DFT results

Compound & Symmetry & System & Theory & Volume [Å³/atom] & measured \\
\hline
AlCuSr2 & R3m & - & r2SCAN & 34.6 & - \\
Ti3SSe3Te2 & P3m1 & - & rev-vdW-DF2 & 23.3 & - \\
InGa3Al2P4As2 & Cm & - & SevenNet-l3i5+D3(BJ) (machine-learned potential) & 21.8 & - \\
HgNa2Br2I2 & P1 & - & r2SCAN & 39.9 & - \\
ordered ScSe0.5S0.5 & R3m & - & SCAN+rVV10 & 19.1 & - \\
ZnPtMg4Ge2 & P-6m2 & - & PBEsol & 18.2 & - \\
thortveitite (scandium pyrosilicate) & C2/m & (100) biaxial strain, ε = -3% & HSE06 & 11.1 & unstrained Sc2Si2O7 (C2/m): volume 11.47 Å³/atom (diffraction) \\
Pb2CaBr6 & C2/m & - & vdW-DF-C09 & 31.6 & - \\
Ni4Mo & R-3m & - & MACE-MPA-0 (machine-learned potential) & 12.0 & Ni4Mo (I4/m): volume 11.66 Å³/atom (diffraction) \\
SnHfO4 & Cmmm & at 3 GPa & PET-MAD-S 1.6 (machine-learned potential) & 12.2 & - \\
Zn2KBO3Cl2 & R32 & (0001) biaxial strain, ε = +0.75% & SevenNet-l3i5 (machine-learned potential) & 21.8 & - \\
CS14 & R-3m & at 3 GPa & HSE06+D3 & 22.2 & CS14 (R-3m) at ambient pressure: volume 25.30 Å³/atom (diffraction) \\
AlIn3Zn2O8 & R-3m & - & r2SCAN+rVV10 & 11.8 & - \\
Pd2Nb & Immm & (100) biaxial strain, ε = -1% & HSE06 & 15.3 & - \\
ZrRb2ClI3Br2 & Cm & - & PBE0 & 40.9 & - \\
TiCrSi3C5 & P3m1 & - & CHGNet 0.3.0 (machine-learned potential) & 10.9 & - \\
CaNaK2F6 & Fm-3m & at 6 GPa & HSE06 & 15.2 & - \\
ScTiZr6Cu4 & I4mm & +2.4% biaxial strain in the (001) plane & SevenNet-l3i5 (machine-learned potential) & 19.1 & - \\
Mg2SSe & P3m1 & - & r2SCAN & 24.3 & - \\
AgGaSn2 & P4/mmm & - & PBEsol & 21.7 & - \\
BaTa2O6 & Pbam & - & AM05 & 13.8 & - \\
copper aluminium ditelluride & R3m & - & MACE-MPA-0 (machine-learned potential) & 28.2 & - \\
InCdBiBr6 & P312 & - & r2SCAN+SOC & 36.3 & - \\
Nb2RuMo & C2/m & - & LDA & 15.6 & - \\